Simulation summary

PBEsol run on ordered Ba0.5Sr0.5SeO4 in P-3m1 finished: atomic volume = 18.5 Å3/atom
r2SCAN run on LiYbAg2P2 in P-3m1 finished: atomic volume = 17.4 Å3/atom
r2SCAN run on ZrTi2N3 in I4/mmm, uniaxially strained by -0.75% along [110] finished: atomic volume = 10.5 Å3/atom
PET-OMat-S+D3(BJ) (machine-learned potential) run on CH6BF4N3 in R3m, pressure: 2 GPa finished: atomic volume = 8.3 Å3/atom; vs experiment: CH6BF4N3 (R3m) at ambient pressure: volume 9.73 Å³/atom (diffraction)
HSE06 run on CsZnCoH6 in P312, pressure: 3 GPa finished: atomic volume = 11.5 Å3/atom
r2SCAN run on ScPdNiGa in P63mc finished: atomic volume = 15.7 Å3/atom
SevenNet-l3i5+D3(BJ) (machine-learned potential) run on Hf2ZrSnS8 in P1 finished: atomic volume = 22.0 Å3/atom
r2SCAN run on Li2PbI4 in Imma finished: atomic volume = 36.2 Å3/atom
rev-vdW-DF2 run on MoSn2S2Se4 in C2/m finished: atomic volume = 23.4 Å3/atom
HSE06 run on Ti5Zn2Al in I4/mmm finished: atomic volume = 16.0 Å3/atom
PET-OMAD-S (machine-learned potential) run on ordered HgCuS1.5Te0.5 in Cm finished: atomic volume = 22.5 Å3/atom
LAK run on Tl2TeCl4Br2 in I4/mmm finished: atomic volume = 31.2 Å3/atom
PET-OMat-S+D3(BJ) (machine-learned potential) run on SnTeS4 in P-1, P-1 order with 50% unlike pairs finished: atomic volume = 23.5 Å3/atom
r2SCAN run on TaMoCo3Ni3 in Amm2 finished: atomic volume = 11.6 Å3/atom
r2SCAN run on Ce2Se2BrCl in P-4m2, +1% uniaxial strain along [001] finished: atomic volume = 25.8 Å3/atom
MACE-MPA-0 (machine-learned potential) run on Rh2CoAl3 in P4/mmm finished: atomic volume = 12.9 Å3/atom
SevenNet-l3i5 (machine-learned potential) run on Hf3WCo2Ge3 in Amm2 finished: atomic volume = 15.9 Å3/atom
rVV10 run on C4H20B4I2N2O6 in P-1, pressure: 3 GPa finished: atomic volume = 8.9 Å3/atom
SevenNet-0 (machine-learned potential) run on Ti3Rh2NiGa2Al in Amm2 finished: atomic volume = 14.7 Å3/atom
rVV10 run on SiMnSe4 in C2/m finished: atomic volume = 21.6 Å3/atom
r2SCAN+D3(BJ) run on ordered In0.5Al0.5Cl3 in C2, uniaxially strained by +0.5% along [100] finished: atomic volume = 24.3 Å3/atom
SevenNet-l3i5 (machine-learned potential) run on AgIn5 in I4/mcm finished: atomic volume = 26.1 Å3/atom
mBEEF run on Ag3In in I4/mmm, uniaxially strained by +1.6% along [001] finished: atomic volume = 18.4 Å3/atom; vs experiment: unstrained Ag3In (Pm-3m): volume 17.79 Å³/atom (diffraction)
PBEsol run on TaAlGe in I4mm finished: atomic volume = 16.1 Å3/atom
PET-MAD-S 1.6 (machine-learned potential) run on CdSb2 in I4122 finished: atomic volume = 32.1 Å3/atom
LDA run on GeBi2Sb2S7 in P3m1 finished: atomic volume = 22.7 Å3/atom
PET-OMAD-S (machine-learned potential) run on ordered Sc0.2Al0.4Ga0.4N in Imm2 finished: atomic volume = 11.5 Å3/atom
PBEsol run on ScTa2Ga4 in I4/mmm, biaxial ε∥ = -0.75%, (001) plane finished: atomic volume = 16.7 Å3/atom
SCAN run on PbHgS2 in P3m1, pressure: 2 GPa finished: atomic volume = 28.7 Å3/atom
r2SCAN run on Co3CuAl6 in P3m1 finished: atomic volume = 13.6 Å3/atom
PBEsol run on barium chromate (BaCrO4) in I41/a, uniaxially strained by -0.5% along [100] finished: atomic volume = 15.3 Å3/atom; vs experiment: unstrained BaCrO4 (Pnma): volume 15.38 Å³/atom (diffraction)
r2SCAN run on AlIn5As6 in P31m finished: atomic volume = 27.4 Å3/atom